β-BiI [C2/m], -0.5% biaxial strain in the (100) plane by rev-vdW-DF2 → theoretical band gap 0.63 eV; vs measured: BiI (C2/m): band gap = 0.14 eV (ARPES on cleaved)
trigonal yttrium scandium nitride YSc2N3 [P-3m1], +2% uniaxial strain along [0001] by GGA-PBEsol → lowest optical phonon at the zone centre (negative if imaginary) 146.0 cm⁻¹
Cu by GGA-PBEsol → bulk modulus 165 GPa; vs measured: bulk modulus = 140 GPa (cold-drawn)
sphalerite (ZnS) by r²SCAN → volume 19.4 Å³/atom; vs measured: volume = 20.51 Å³/atom (diffraction)
orthorhombic hafnium niobium titanium silicide HfNbTi2Si4 [Pmmm], +1.6% biaxial strain in the (100) plane by GGA-PBEsol → longest distance from Hf to its first shell of neighbours 2.958 Å, strain normal to the (100) plane -1.487 %
EuO [Fm-3m], +0.5% uniaxial strain along [111] by PBE+U (remark: doubtful: the result may owe much to the strain of another method's geometry) → theoretical band gap 0.00 eV; vs measured: unstrained EuO (rocksalt, Fm-3m): band gap = 1.1 eV
tetragonal TiCaO3 [I4/mcm], +2% biaxial strain in the (001) plane by RPBE → theoretical band gap 2.08 eV; vs measured: unstrained TiCaO3 (Pnma): band gap = 3.5 eV (approximate value)
CrRuAs2 [Pmc21] by SCAN → net moment 0.72 μB/atom
hexagonal ordered AlSb0.5P0.5 [P-6m2] by PET-MAD-S 1.6 (machine-learned potential) (remark: doubtful: it includes the strain energy of another functional's geometry) → energy of formation 0.29 eV/atom
B2 AuMg by r²SCAN (remark: without LO-TO splitting) → top optical phonon 200 cm-1
tetragonal SnCs2GeI6 [P4/m] by r²SCAN (remark: doubtful: it includes the strain energy of another functional's geometry) → energy of formation -1.12 eV/atom
YSc5N6 [Pmmm], -0.8% biaxial strain in the (001) plane by PET-MAD-S 1.6 (machine-learned potential) → volume 11.7 Å³/atom
trigonal Ge5Si [P3m1], -2% biaxial strain in the (0001) plane by GFN1-xTB (tight binding) → lowest optical phonon at the zone centre (negative if imaginary) 46.39 cm⁻¹
2H-WSSe by HSE06+D3(BJ) → theoretical smallest direct gap 2.246 eV; vs measured: WSSe (alloy, P63/mmc): optical gap = 1.77 eV (1 layer, micro-photoluminescence peak)
tetragonal Re-Rh compound ReRh [P4/mmm] by DFT-LDA → density of states within about 0.2 eV of the Fermi level 0.963 states/eV per atom, mean Fermi velocity 5.074 10⁵ m/s
fluorite-type TiH2, at 4.5 GPa by r²SCAN → density of states within about 0.2 eV of the Fermi level 0.542 states/eV per atom, mean Fermi velocity 2.002 10⁵ m/s, Drude plasma energy (mean over directions) 2.984 eV, resistivity times mean free path, ρλ (mean over directions) 10.83 10⁻¹⁶ Ω m²